Computed values

1. RbU2O6 (space group Cmcm): DFT-r2SCAN bulk modulus 93 GPa
2. CaLu2Au3 (space group P-3m1, No. 164): DFT-r2SCAN bulk modulus 83 GPa
3. Mn2NiCuAs2 (space group P-4m2, No. 115): DFT-r2SCAN bulk modulus 113 GPa
4. iron vanadate-I: r2SCAN+U bulk modulus 97 GPa [measured: bulk modulus 80 GPa (give or take 4, by x-ray diffraction under pressure, on a single crystal)]
5. Li2(N3)Cl (space group P42/mmc): DFT-PBE bulk modulus 25 GPa
6. pyrargyrite (Ag3SbS3) (space group R3c): DFT-r2SCAN bulk modulus 30 GPa
7. Sr3BiI3 (space group Pm-3m, No. 221): DFT-r2SCAN bulk modulus 25 GPa
8. Zr6CoHgSe (space group P-6, No. 174): DFT-r2SCAN bulk modulus 118 GPa
9. YAu2 (space group P6/mmm): DFT-r2SCAN bulk modulus 100 GPa
10. V2RhSb3 (space group R-3c, No. 167): DFT-r2SCAN bulk modulus 103 GPa
11. Mg2Ir5ZnB2 (space group P4/mbm): DFT-PBE bulk modulus 205 GPa
12. Ti2TaB6 (space group P6/mmm, No. 191): DFT-PBE bulk modulus 272 GPa
13. cobalt(III) oxide (space group Fddd, No. 70): r2SCAN+U bulk modulus 193 GPa
14. AcCuSn (space group P-6m2, No. 187): DFT-r2SCAN bulk modulus 66 GPa
15. CuTe2Cl (space group Pcca, No. 54): r2SCAN+rVV10 bulk modulus 25 GPa
16. TbPd2CuIn2 (space group P-3m1, No. 164): DFT-PBE bulk modulus 95 GPa
17. LiAlF4 (space group P21/c): DFT-r2SCAN bulk modulus 75 GPa
18. AgPbVO4 (space group P-1, No. 2): DFT-r2SCAN bulk modulus 17 GPa
19. lithium borocarbide (space group P-6m2, No. 187): DFT-PBE bulk modulus 152 GPa
20. YPdIn (space group P-62m, No. 189): DFT-r2SCAN bulk modulus 95 GPa
21. Ni2PtZnAl2 (space group P-3m1, No. 164): DFT-r2SCAN bulk modulus 182 GPa
22. CsPt2Hg2 (space group I4/mmm, No. 139): r2SCAN+rVV10 bulk modulus 73 GPa
23. TcIrAl2 (space group Fm-3m, No. 225): DFT-r2SCAN bulk modulus 230 GPa
24. layered LiRhO2 (space group R-3m, No. 166): r2SCAN+rVV10 bulk modulus 140 GPa
25. Sc3Cu2Be13 (space group P6/mmm, No. 191): DFT-PBE bulk modulus 112 GPa
26. BiAlO3 (space group R-3, No. 148): r2SCAN+rVV10 bulk modulus 51 GPa
27. LuAuSn (space group P6_3mc, No. 186): DFT-r2SCAN bulk modulus 91 GPa
28. LiTlSnF6 (space group P312, No. 149): r2SCAN+rVV10 bulk modulus 34 GPa
29. Fe3NiBeSi3 (space group R3, No. 146), no spin: DFT-r2SCAN bulk modulus 229 GPa
30. Y2AsO2 (space group P-3m1, No. 164): DFT-r2SCAN bulk modulus 112 GPa
31. BaMgAu (space group Pnma, No. 62): DFT-PBE bulk modulus 26 GPa
32. A15 Mo3Sn: DFT-r2SCAN bulk modulus 230 GPa